First-principles data

rock-salt LiCl (No. 225), ε_biax = +2.4% in the (110) plane, all other strains zero; GW (G₀W₀@PBE); calculated smallest direct gap: 8.864 eV [measured: unstrained LiCl (NaCl structure, Fm-3m): band gap = 9.4 eV]
orthorhombic Sb2GaPAs2 (No. 44); PET-OMat-S (machine-learned potential); volume: 28.5 Å³/atom
hcp Ir, +2% (0001) biaxial strain; GGA-PBEsol; volume: 14.5 Å³/atom [measured: unstrained Ir (Fm-3m): volume = 14.15 Å³/atom (diffraction)]
tetragonal ordered Hg0.5Zn0.5 (No. 123); PET-MAD-S 1.6 (machine-learned potential); lowest optical phonon at the zone centre (negative if imaginary): 54.04 cm⁻¹